| Compound | Symmetry | Case | lab value | Theory | Remark | Result |
|---|---|---|---|---|---|---|
| ZrNbCN | P4/mmm | +1% equibiaxial strain in (001), other strain components zero | - | PET-OMat-S (machine-learned potential) | - | strain energy per atom 4.510 meV atom⁻¹; avg. in-plane stress (+ = tension) 5.981 GPa |
| La3Pt3As4 | I-43d | - | - | GGA-PBEsol | - | cell volume per atom 21.8 Å³ per atom |
| ReSSe | P3̄m1 | in the NbSSe lattice | - | rev-vdW-DF2 | doubtful | electronic density of states near the Fermi level (within about 0.2 eV) 1.079 states/eV per atom |
| InN | P63/mmc | - | - | GGA-PBE | - | total energy per atom referenced to the wurtzite (B4) structure 384.5 meV atom⁻¹ |
| Hf₃Co₃GeSi₂ | P6̄ | +2.25% [112̄0]/[0001] shear strain | - | GGA-PBEsol | - | electronic density of states near the Fermi level (within about 0.2 eV) 0.675 states/eV per atom; maximum local spin moment 0.009 μB; strain energy per atom 2.981 meV atom⁻¹; shear stress 2.987 GPa; near-EF spin polarization 0.27 % |
| rock-salt lead sulfide | - | initially in the B1 phase | bulk modulus = 59.3 GPa (galena, single crystal, 298 K, from single-crystal elastic constants) | MACE-MPA-0 (machine-learned potential) | - | bulk modulus B 50 GPa |
| Tl₃Cu₅O₄ | Cm | - | - | PBE+D3(BJ) | doubtful | electron effective mass m* 0.36 m₀ |
| AuNi2 | Immm | on the lattice of PtNi2 | - | GGA-PBEsol | - | electronic density of states near the Fermi level (within about 0.2 eV) 1.612 states/eV per atom; average Fermi velocity 2.341 10⁵ m/s; near-EF spin polarization -75.09 %; maximum local spin moment 0.455 μB; ħω_p (directional average) 5.990 eV; ρ × λ (directional average) 5.450 10⁻¹⁶ Ω m² |
| Li₂AlGa₂As | P3m1 | +1.5% equibiaxial strain in (101̄0) | - | RPBE | - | electronic density of states near the Fermi level (within about 0.2 eV) 0.195 states/eV per atom |
| Hg6S2Se3Te | P3m1 | - | - | r²SCAN | - | formation energy per atom -0.21 eV/atom |
| PbCdSe₂ | Cm | - | - | LDA | - | cell volume per atom 24.9 Å³ per atom |
| CdMnSeTe | R3m | +1% uniaxial deformation along [0001] | - | LDA | not the ground state | maximum local spin moment 4.719 μB; strain energy per atom 0.470 meV atom⁻¹; tension-positive uniaxial stress 0.535 GPa |
| ScInN2 | C2/m | - | - | GGA-PBEsol | doubtful | hole effective mass mh* harmonically averaged over directions 0.603 m₀ |
| WMo | Cmmm | -1.2% biaxial strain in the (001) plane | - | EAM (force field) | without LO-TO splitting | highest Γ-point phonon frequency 267 cm-1 |
| coesite (silica) | - | - | SiO2 (amorphous, fused silica): band gap = 9.0 eV (298 K) | HSE06@PBE | - | calculated band gap 7.61 eV |
| HfV | Pm3̄m | - | - | vdW-DF-cx | not the ground state | electronic density of states near the Fermi level (within about 0.2 eV) 1.539 states/eV per atom; average Fermi velocity 3.125 10⁵ m/s; near-EF spin polarization -20.60 %; maximum local spin moment 1.576 μB |
| InGaAsBi | Pmm2 | - | - | LDA | - | cell volume per atom 29.0 Å³ per atom |
| sodium peroxide | Immm | -3.6% equibiaxial strain in (010), other strain components zero | - | GGA-PBE | - | softest optical mode frequency at q = 0 (negative if unstable) 214.1 cm-1; orientationally averaged electronic relative permittivity εr,∞ 2.394; static refractive index n(0) averaged over directions 1.547 |
| ordered Cd₀.₅Zn₀.₅S | P3m1 | +2% strain along the [0001] axis, no transverse cell relaxation | - | GGA-PBEsol | - | ⟨dNN⟩ 2.392 angstrom; shortest Cd–neighbor distance in the first coordination shell 2.501 angstrom; longest Cd bond length in the first coordination shell 2.541 angstrom |
| lithium antimonide | Fm3̄m | in the Li₃Bi lattice | - | GGA-PBE | without LO-TO splitting | highest Γ-point phonon frequency 303 cm-1 |
| ordered Mo₀.₅W₀.₅S₂ | P6̄m2 | +1% equibiaxial strain in (0001) | - | GFN1-xTB (tight binding) | doubtful: it relaxed to a cell whose proportions differ from the given one's by over 8% | cell volume per atom 17.6 Å³ per atom |
| Al2O3 | Pna21 | +2% biaxial strain in the (001) plane | unstrained Al2O3 (Pna21): volume = 8.97 Å³/atom (diffraction) | r²SCAN | - | cell volume per atom 9.2 Å³ per atom |
| CsCdF₂I | Pmmm | +1% equibiaxial strain in (001) | - | GGA-PBEsol | - | electron effective mass m* 0.35 m₀ |
| NbW₃Se₈ | Pmm2 | - | - | GFN1-xTB (tight binding) | - | electronic density of states near the Fermi level (within about 0.4 eV) 0.304 states/eV per atom |
| Pt₂TlS₃ | P3̄m1 | +0.75% equibiaxial strain in (0001) | - | HSE06@PBE | - | calculated minimum direct band gap 1.641 eV |
| scandium oxide | C2/m | at 4 GPa | - | LAK | doubtful: it includes the strain energy of another functional's geometry | relative enthalpy ΔH vs. the R3̄c polymorph 56.58 meV atom⁻¹ |
| Mo₃InSe₃ | P6₃/m | -3% uniaxial deformation along [112̄0] | unstrained Mo3InSe3 (P63/m): band gap = 0 eV (a metal, no gap) | LDA | - | calculated band gap 0.00 eV |
| PbZrO3 | Amm2 | - | - | r²SCAN | - | energy per atom referenced to the Pm3̄m structure -47.78 meV atom⁻¹ |
| germanium phosphide | - | atomically thin sheet | - | PW91 | - | electron effective mass m* 0.27 m₀ |
| AgNi2Sn | Pmm2 | - | - | r²SCAN | - | electronic density of states near the Fermi level (within about 0.2 eV) 0.570 states/eV per atom |
| Pt₃PdSi₄ | Pm | +3.6% equibiaxial strain in (100) | - | GGA-PBEsol | - | calculated band gap 0.00 eV |
| Ga₂AlSbAs₂ | Cm | +2% equibiaxial strain in (001) | - | GGA-PBEsol | - | cell volume per atom 25.4 Å³ per atom |